Calculated properties

Crystal & Space group & System & expt. & Method & Remark & Atomic volume [Å3/atom] \\
\hline
In4Al3NAs6 & R3m, rhombohedral & - & - & DFT (r2SCAN) & - & 24 \\
TaCo & Pm-3m, cubic & - & - & DFT (r2SCAN) & not the ground state & 14 \\
YZrNO2 & I2_12_12_1, orthorhombic & - & - & hybrid DFT (HSE06) & - & 13 \\
Zr4CrN5 & R-3m, rhombohedral & - & - & DFT-PBEsol & - & 11 \\
Ti2ZnGa & P4/mmm & - & - & TM & - & 15 \\
NiIrCu6 & P4/mmm, tetragonal & biaxial ε∥ = -1%, (001) plane & - & DFT (r2SCAN) & - & 12 \\
HfZr2Ru4Ge2Si2 & Immm, orthorhombic & - & - & SOGGA & - & 16 \\
B7As3Sb4 & R3, rhombohedral & biaxial ε∥ = -1.2%, (0001) plane & - & hybrid DFT (HSE06) & - & 16 \\
Ag2Al2S2TeSe & P1, triclinic & ordered, space group P1, 67% unlike pairs & - & DFT-PBEsol & - & 24 \\
Lu3O & P6_3/mcm, hexagonal & biaxial ε∥ = -0.8%, (10-10) plane & - & DFT-PBEsol & - & 21 \\
LaTiO3 & P3m1 & - & LaTiO3 (Pm-3m): volume = 12.05 Å³/atom (diffraction) & SevenNet-0 (machine-learned potential) & - & 13 \\
hexagonal WC & P-6m2 & - & volume = 10.38 Å³/atom (300 K, diffraction) & r²SCAN+SOC & - & 10 \\
SiGe & P-4m2 & - & - & PET-OMat-S (machine-learned potential) & - & 22 \\
C6HBr2N3O6 & C2, monoclinic & at a pressure of 3 GPa & C6HBr2N3O6 (C2) at ambient pressure: volume = 14.61 Å³/atom (296 K, diffraction) & r²SCAN+rVV10 & - & 12 \\
Pb3Hg2S4Te & R3m, rhombohedral & at a pressure of 2 GPa & - & DFT (r2SCAN) & - & 25 \\
YAg4In & Cmmm, orthorhombic & - & - & PET-OMat-S (machine-learned potential) & - & 21 \\
Fe5Al3 & Im-3m, cubic & biaxial ε∥ = +2%, (001) plane & - & MEAM (force field) & - & 13 \\
VS & Pnma, orthorhombic & biaxial ε∥ = -0.8%, (010) plane & unstrained VS (Pnma): volume = 14.11 Å³/atom (diffraction) & CHGNet 0.3.0 (machine-learned potential) & - & 13 \\
CoNi12Li3 & P4/mmm & - & - & PET-OMat-S (machine-learned potential) & - & 11 \\
ZrTi6C2N5 & Cm & -3% uniaxial strain along [010] & - & GFN1-xTB (tight binding) & - & 9 \\
BaTl2O4 & Cmcm, orthorhombic & +0.5% [001] uniaxial strain & - & DFT (r2SCAN) & - & 16 \\
Hg2Be5S7 & I-4m2 & - & - & hybrid DFT (HSE06) & - & 17 \\
Yb6O6SeS2 & P-31m, trigonal & - & - & r²SCAN-L & - & 16 \\
Sr2LaTaO6 & R-3, rhombohedral & - & - & vdW-DF-C09 & - & 15 \\